DFT results

According to OFR2, orthorhombic PtSi (Pnma) has an energy of formation of -0.66 eV/atom. In experiments on it, the formation enthalpy is -120 kJ/mol (298.15 K).

According to r2SCAN with spin-orbit coupling, by independent particles and with the shift to HSE06's gap, where absorption reaches 1 per μm, paraelectric SbSI (Pnma) (on the r2SCAN+rVV10 structure) (remark: by direct transitions alone, 0.17 eV above the indirect gap) has a calculated optical gap of 2.20 eV. Experimentally, it has a band gap of 1.88 eV.

According to optB88-vdW, CrCl2 (Pnnm) has an energy of formation of -1.19 eV/atom. Measurements on it find a formation enthalpy of -94.56 kcal/mol (298 K).

At the rev-vdW-DF2 level, CaFe4Sb12 skutterudite shows a lattice constant a of 9.161 Å. In the lab, it shows a = 9.159 Å (polycrystal, powder X-ray diffraction).

According to rev-vdW-DF2, omeiite (OsAs2) has a volume of 17.2 Å³/atom. Experiment gives OsAs2 (Pnnm) a volume of 16.66 Å³/atom (298 K, diffraction).

At the BEEF-vdW level, α-WC shows a volume of 10.5 Å³/atom. In the lab, WC (P-6m2) shows a volume of 10.32 Å³/atom (diffraction).

According to PET-OMATPES (a learned potential that was trained on r2SCAN), at its own relaxed structure and not DFT's, Rb2CO3 (P21/c) has a volume of 17.9 Å³/atom. In experiments on it, the volume is 17.97 Å³/atom (diffraction).

According to HSE06+D3, BiVO2(SeO3)2 (P21/c) has a calculated least direct gap of 3.85 eV.

At the PET-OMat, Reuss's bound at 300 K, on a structure that the potential relaxed and DFT didn't level, Nb2SnC MAX phase (P63/mmc) shows a bulk modulus of 141 GPa. In experiments on Nb2SnC (P63/mmc), the bulk modulus is 180 GPa (211 MAX phase, hexagonal, powder, 300 K, high-pressure synchrotron XRD in DAC).

According to QSGW, ZrSe3 (P21/m) (structure from r2SCAN with the rVV10 vdW correction) has a calculated band gap of 1.53 eV. In the lab, it shows an optical gap of 1.2 eV (ZrSe3 type, optical absorption).

According to r2SCAN0, danburite (CaSi2B2O8) has an electronic permittivity of 2.57.

At the revPBE level, α-Cs3Sb2Cl9 (P321) shows a lattice constant a of 8.187 Å and a lattice constant c of 9.784 Å. Measurements on it find a = 7.633, c = 9.345 Å (diffraction).

At the revPBE+D3 level, hexagonal La2O3 (P-3m1) shows a lattice constant a of 3.923 Å and a lattice constant c of 6.101 Å. In experiments on La2O3 (P-3m1), a = 3.937, c = 6.13 Å (hexagonal).

According to LAK, CoGa2O4 (Imma) has a volume of 10.6 Å³/atom.

At the PBE+D3 level, inverse spinel CoFe2O4 (Imma) (remark: D3 may have made this false; in the model cell's axes, which needn't be the real crystal's) shows an elastic constant C11 of 275 GPa, an elastic constant C12 of 126 GPa, an elastic constant C13 of 142 GPa, an elastic constant C33 of 234 GPa, an elastic constant C44 of 58.1 GPa and an elastic constant C66 of 47.4 GPa.

At the LDA level, Ag2PdO2 (Immm) shows an energy of formation of -0.34 eV/atom.

At the r2SCAN level, Li2GeO3 (Cmc21) (remark: the highest of several in any direction) shows a LO phonon at Γ of 903 cm⁻¹.

According to vdW-DF2, Sn4As3 (R-3m) (remark: the same as without the splitting, since it is a metal in vdW-DF2) has a highest phonon at Γ with LO-TO splitting of 154 cm⁻¹.

According to r2SCAN, rock-salt CaS (Fm-3m) has a static permittivity of 10.8. In the lab, CaS (Fm-3m) shows a static permittivity of 9.3.

At the r2SCAN+rVV10 level, D024 TiPd3 (P63/mmc) shows a lattice constant a of 5.485 Å and a lattice constant c of 8.960 Å. In the lab, it shows a = 5.489, c = 8.964 Å (DO24).

According to HSE06+D3, ThSi (Pnma) has a volume of 23.2 Å³/atom. As measured, it has a volume of 24.08 Å³/atom (diffraction).

According to r2SCAN, thenardite-type Cd2SiO4 has a cohesive energy of 4.67 eV per atom.

At the PBE0 level, CdSb (Pbca) shows a calculated least direct gap of 1.34 eV.

According to PBE0, NdPO4 (P21/c) has an electronic permittivity of 3.16.